Simulation summary

C14H4S12 (P-1, No. 2), at a pressure of 2 GPa by rVV10 → volume 13.8 Å³/atom [experiment: C14H4S12 (P-1) at ambient pressure: volume 15.67 Å³/atom (292 K, diffraction)]
ζ-Fe2N-type CV2, at a pressure of 2.5 GPa by r2SCAN → volume 10.7 Å³/atom [experiment: CV2 (Pbcn) at ambient pressure: volume 10.99 Å³/atom (diffraction)]
paraelectric LN by HSE06 → volume 10.5 Å³/atom [experiment: volume 10.29 Å³/atom (diffraction)]
C6Br6 (P21/c, No. 14), biaxially strained by -1.5% in the (100) plane by CHGNet 0.3.0+D3(BJ) (machine-learned potential) (remark: doubtful: it relaxed to a cell whose proportions differ from the given one's by over 8%) → volume 20.0 Å³/atom
C2N2Se (Cmce, No. 64), at a pressure of 8 GPa by LDA → volume 14.1 Å³/atom [experiment: C2N2Se (Pbca) at ambient pressure: volume 20.38 Å³/atom (diffraction)]
V3Ni (Pm-3n) by SG4 → volume 12.3 Å³/atom
Y2ZnIn (Fm-3m, No. 225) by PBEsol → volume 23.7 Å³/atom
ordered CdS0.5Se0.25Te0.25 (P3m1, No. 156), under uniaxial strain of -1% in the [0001] direction by Stillinger-Weber (force field) → volume 27.5 Å³/atom
InB6As7 (R3, No. 146) by PBEsol → volume 15.2 Å³/atom
Mg5NiIn (P4/mmm, No. 123), biaxially strained by -0.75% in the (001) plane by PBEsol → volume 20.1 Å³/atom
ordered Mg0.2Cd0.8S0.6Te0.1Se0.3 (Pm, No. 6), at a pressure of 6 GPa by r2SCAN → volume 24.6 Å³/atom
Cu2CdGeS2Te2 (Ama2, No. 40), biaxially strained by +2.4% in the (100) plane by PBEsol → volume 24.1 Å³/atom
TiGa3 (Pm-3m, No. 221) by PBEsol → volume 15.2 Å³/atom [experiment: TiGa3 (I4/mmm): volume 15.67 Å³/atom (diffraction)]
Fe2Rh8Zn2SnPb3 (I4/mmm, No. 139), under uniaxial strain of -1.6% in the [001] direction by r2SCAN → volume 15.5 Å³/atom
C15 NbCr2 (Fd-3m), at 4.5 GPa by r2SCAN → volume 13.4 Å³/atom [experiment: NbCr2 (Fd-3m) at ambient pressure: volume 14.13 Å³/atom (diffraction)]
BiAs2SbSe2Te4 (Pm, No. 6) by r2SCAN+rVV10 → volume 29.5 Å³/atom
θ-Al2Cu by PET-OMAD-S (machine-learned potential) → volume 14.5 Å³/atom [experiment: volume 14.96 Å³/atom (diffraction)]
ordered AgCl0.5I0.25Br0.25 (C2, No. 5) by HSE06 → volume 30.5 Å³/atom
Mg8Cu5AuGe2 (C2/m, No. 12), at a pressure of 8 GPa by SevenNet-0 (machine-learned potential) (remark: doubtful: it relaxed to a cell whose proportions differ from the given one's by over 8%) → volume 15.3 Å³/atom
Rb2ZrBr5Cl (I4mm, No. 107) by HSE06 → volume 35.3 Å³/atom
BiIn2ScTe6 (Cm, No. 8) by r2SCAN+D3(BJ) → volume 32.4 Å³/atom
Co3NiGe4 (C2/m, No. 12) by SevenNet-0 (machine-learned potential) → volume 13.4 Å³/atom
BaSrAgBi (F-43m), +2% biaxial strain in the (111) plane by AM05 → volume 35.1 Å³/atom
CoCu2Al4 (C2/m), +1% biaxial strain in the (001) plane by r2SCAN → volume 13.3 Å³/atom